Calculated properties

Within SevenNet-l3i5 (machine-learned potential), MgYCu₂ (Fm-3m, No. 225) is found to have an atomic volume of 18 Å^3/atom.
Within vdW-DF2, Ba₂In₃Si (Amm2, No. 38) is found to have an atomic volume of 37 Å^3/atom.
Within Stillinger-Weber (force field), Cd₃Zn₃S₂Se₄ (P3m1, No. 156) (-1.6% uniaxial strain along [1-100]) is found to have a lowest ω_opt(Γ) (< 0 if imaginary) of 36.45 cm^-1.
Within r2SCAN meta-GGA, In₄Sn₄BiSb₃ (P-43m, No. 215) is found to have a formation enthalpy of 0.2 eV/atom.
CdZn3Te4 (R3m) was studied in TASK, where its calculated lowest direct bandgap equals 2.169 eV.
Within DFT-LDA, ZrS₃ (zirconium trisulphide) (P2₁/m, No. 11) (-1% uniaxial strain along [100]) is found to have an energy difference ΔE with respect to the unstrained lattice of 0.728 meV per atom and a longitudinal stress in uniaxial tension (+) or compression (−) of -1.207 GPa.
GaAl₂PSb₂ (P3m1, No. 156) (+3.6% biaxial strain in the (0001) plane) was studied in MS-B86bl, where its atomic volume equals 28 Å^3/atom.
CaS₂ (calcium disulphide) (C2/c, No. 15) was studied in HSE06 hybrid DFT (remark: doubtful), where its electron effective mass m* equals 0.33 m_0.
Ta₂Nb (C2/m, No. 12) was studied in r2SCAN meta-GGA, where its atomic volume equals 18 Å^3/atom.
Within HSE06 hybrid DFT, LiGaSe₂ (lithium gallium diselenide) (P-4m2, No. 115) is found to have a calculated lowest direct bandgap of 2.342 eV. In the lab, LiGaSe2 (Pna21) shows a band gap of 3.34 eV (single crystal, 298 K).
Within GGA-PBEsol, CoSbS (cobalt sulfoantimonide) (Pca2₁, No. 29) is found to have a highest zone-center phonon frequency of the computed cell of 364.0 cm^-1.
Within r2SCAN meta-GGA, Ca₄TeSeF₄ (Cmmm, No. 65) is found to have a calculated band-gap energy of 2.6 eV.
HfLi₂ (P6/mmm, No. 191) was studied in HSE06 hybrid DFT, where its near-Fermi-level density of states (DOS, window half-width ≈ 0.2 eV) equals 0.529 states/eV per atom and its avg. Fermi velocity v_F equals 4.474 10⁵ m/s.
Within r2SCAN+D3(BJ), Pt₃SeS₃Te₂ (P3m1, No. 156) (-2.4% biaxial strain in the (0001) plane) is found to have a lattice parameter along the a axis of 3.668 Å, a c-axis length of 15.94 Å, a ρ of 9.080 g/cm^3, an average nearest-neighbour interatomic distance of 2.491 Å, a shortest bond length from Te to its first coordination sphere of 2.604 Å and a maximum distance from Te to its first-shell neighbors of 2.611 Å.
Within DFT-LDA, chalcopyrite copper aluminium disulphide is found to have a calculated band-gap energy of 1.6 eV. In experiments on it, the band gap is 3.49 eV (chalcopyrite, direct).
NbIrCo₄ (F-43m, No. 216) was studied in GGA-PBEsol, where its formation enthalpy equals -0.2 eV/atom.
Within HSE03, BaHOAt (C2/m, No. 12) is found to have an atomic volume of 29 Å^3/atom.
Within r2SCAN+D3(BJ)-ATM, NaLuSb₂O₆ (R3, No. 146) (on the lattice of NaLuBi2O6) is found to have a static ε_r of 17.
Within PET-OMat-S (machine-learned potential), Mn₃Sn₂Al (Cmmm, No. 65) (remark: not the ground state) is found to have an atomic volume of 16 Å^3/atom.
AlCl3 (R-3) (at 1.5 GPa) was studied in r2SCAN+D3(BJ), where its atomic volume equals 21 Å^3/atom. Experiment gives AlCl3 (C2/m) at ambient pressure a volume of 22.09 Å³/atom (diffraction).
SnPtS₂Se₂ (P-3m1, No. 164) (+2% biaxial strain in the (0001) plane, other dimensions held) was studied in HISS, where its calculated lowest direct bandgap equals 1.845 eV.
InGa₃AlAs₅ (R3m, No. 160) was studied in rev-vdW-DF2, where its atomic volume equals 25 Å^3/atom.
Ti4S3O3 (C2) was studied in SevenNet-l3i5 (machine-learned potential), where its atomic volume equals 14 Å^3/atom.
Within DFT-LDA, CSi₅ (P2/m, No. 10) is found to have a calculated band-gap energy of 0.0 eV.